Simulation summary

At the r2SCAN level, tetragonal Cr5Ge3 (space group No. 140) shows an average volume per atom of 14.7 A^3/atom.
At the HSE06 level, Be(OH)2 (space group Aea2) shows a calculated E_gap of 7.61 eV.
At the r2SCAN level, orthorhombic Ti4B4H (space group No. 25) shows a theoretical density of 4.54 g/cm³, a cohesive energy per atom of 5.91 eV per atom and an electronic DOS g(EF) of 0.377 per eV per atom.
At the HSE06 defect energies in mass action level, MoSe2:Nb ([Nb] = 10^16.77 cm⁻³, growth temperature 440 °C, anion share 0) (remark: in holes, at the solubility limit) shows a log10 of the doping limit per cubic centimeter of 18.50.
According to r2SCAN, cubic OsNb3 (space group No. 225) has an average volume per atom of 16.7 A^3/atom. When OsNb3 (Pm-3n) is measured, the volume is 16.79 Å³/atom (diffraction).
At the r2SCAN level, Mn3Fe6Ga3Ge2 (space group P4mm) shows a ΔHf of -0.10 eV per atom.
According to r2SCAN, Ba3Ta2O8 (space group R-3m) has a calculated E_gap of 5.22 eV.
At the PBE level, a (10-11) slab of WC-type ZrTe shows a surface formation energy of 1.01 J m⁻².
According to r2SCAN, cubic Os3PaB (space group No. 221) has a ΔHf of -0.41 eV per atom.
According to GW (G0W0 from r2SCAN), scheelite-type TcKO4 (start: r²SCAN) has a calculated E_gap of 6.35 eV.
According to PBE, a (211) slab of cubic PtY (space group No. 221) has a vacuum work function of 3.12 eV.
At the Band-to-band tunnelling model with HSE06 gap and PBE momentum matrix elements level, a 1×10¹⁶ cm⁻³ doped, 10-µm-thick layer of 4H carbon (remark: an upper limit) shows a log10 of the tunneling current at the breakdown voltage of -20 A/cm².